MACE-MPA-0 (machine-learned potential) predicts that BiScS2 (#15) (uniaxial strain ∥ [010]: -2.4%) has a lowest optical-branch frequency at the BZ center (negative for an imaginary mode) of 37.96 cm⁻¹.

GGA-PBEsol gives Rb2Mg2AsSb (P4mm) a Debye temperature Θ_D from the average sound velocity of 214.6 K.

GGA-PBEsol predicts that In2Ag2SeS3 (#6) has a volume of 24.9 Å³/atom.

GGA-PBEsol gives Ru2TiCN2 (#164) a C33 of 346.9 GPa, a C44 of 148.3 GPa, an orientationally averaged unscreened plasma frequency of 4.376 eV, an intraband plasma frequency ω_p (E ∥ ab) of 4.267 eV, an ω_p ∥ c of 4.588 eV and a direction-averaged ρλ of 10.18 10⁻¹⁶ Ω m².

GGA-PBEsol predicts that MoTaN2 (#51) has a room-temperature resistivity of 24.5 micro-ohm cm.

r²SCAN predicts that Zr2MgO5 (#63) has a D_calc of 4.416 g cm⁻³, a mean nearest-neighbour distance of 2.027 angstrom, a unit-cell parameter a of 3.975 angstrom, a b-axis length of 10.38 angstrom, a c of 10.46 angstrom and an average Zr-site bond length (6 nearest neighbors) of 2.108 angstrom.

r²SCAN gives Cs2KInBr3Cl (Pm) an average high-frequency dielectric constant of 2.914 and a n_∞ (orientational average) of 1.707.

GGA-PBEsol gives ordered MoSi0.5Ge0.5 (#38) a bulk modulus B_0 of 209 GPa.

mBEEF predicts that ZnPb3Se2Te2 (#160) (remark: doubtful: it includes the strain energy of another functional's geometry) has a ΔE_f of -0.37 eV atom⁻¹.

optB86b-vdW predicts that fluorite-type Sn2Pt (remark: without LO-TO splitting) has an ω_max(Γ) of 139 cm⁻¹.

r²SCAN+D3(BJ)-ATM predicts that GaAgFr2F6 (#225) has a static dielectric constant of 8.0.

GGA-PBEsol gives MoTaSi (#189) a lowest optical-branch frequency at the BZ center (negative for an imaginary mode) of 92.25 cm⁻¹, a phonon-limited basal-plane resistivity at 300 K of 78.08 micro-ohm cm, a phonon-limited electrical resistivity ρ_c at 300 K of 36.18 micro-ohm cm, an electron-phonon interaction constant lambda of 0.273 and an average distance an electron travels between collisions at 300 K of 5.253 nm.

SevenNet-0 (machine-learned potential) predicts that ZnHg2MgSe4 (#160) (uniaxial strain ∥ [0001]: +0.8%) (remark: without LO-TO splitting) has an ω_max(Γ) of 255 cm⁻¹.

r²SCAN predicts that Mo2WTaC4 (#25) has a unit-cell parameter a of 2.939 angstrom, a b-axis length of 5.682 angstrom, a c of 5.094 angstrom, a D_calc of 11.80 g cm⁻³ and a mean nearest-neighbour distance of 2.191 angstrom.

GGA-PBEsol gives Ni3Ir3Ge2Si (#189) a ΔE_f of -0.33 eV atom⁻¹.

PET-OMat-S (machine-learned potential) gives Ga5PAsSb3 (#160) a ΔE_f of -0.18 eV atom⁻¹.

AM05 gives rutile germania an average high-frequency dielectric constant of 4.233, a n_∞ (orientational average) of 2.057 and a Δn (n_e − n_o) of 0.069. In experiments on it, the electronic permittivity is 4.4 (along c) and the refractive index is 2.05 (tetragonal, rutile). In experiments on GeO2 (hexagonal, P3121), the size of the birefringence is 0.04.

MACE-MPA-0 (machine-learned potential) gives Al2TiSr3O9 (#164) (remark: without LO-TO splitting) an ω_max(Γ) of 674 cm⁻¹.

r²SCAN predicts that ordered Hf0.25Ti0.75N (#47) has a density of electronic states g(E) within roughly 0.2 eV on either side of the Fermi level of 0.383 states/eV per atom, a G_Hill of 185.7 GPa, a modulus of elasticity (Hill average) of 457.1 GPa, a Voigt-Reuss-Hill Poisson ratio ν_VRH of 0.231, a longitudinal wave velocity of the polycrystalline aggregate of 8.267 km/s and a polycrystalline transverse sound velocity of 4.892 km/s.

HSE predicts that VAu (P4/nmm) has a magnetic moment per atom of 0.52 μ_B/atom.

HSE predicts that ScSbSe3 (P21/m) has a theoretical minimum vertical band gap of 1.483 eV.

MACE-MPA-0 (machine-learned potential) gives MgPb3Se3Te (R3m) a C44 of 8.84 GPa, a Voigt-Reuss-Hill Poisson ratio ν_VRH of 0.389, a longitudinal wave velocity of the polycrystalline aggregate of 2.242 km/s, a polycrystalline transverse sound velocity of 0.955 km/s and a Debye temperature Θ_D from the average sound velocity of 99.41 K.

PET-OMat-S (machine-learned potential) predicts that Cu3HfS4 (#215) has a ΔE_f of -0.63 eV atom⁻¹.

r²SCAN+D3(BJ) predicts that InLi2CaS4 (#121) has a ΔE_f of -1.32 eV atom⁻¹.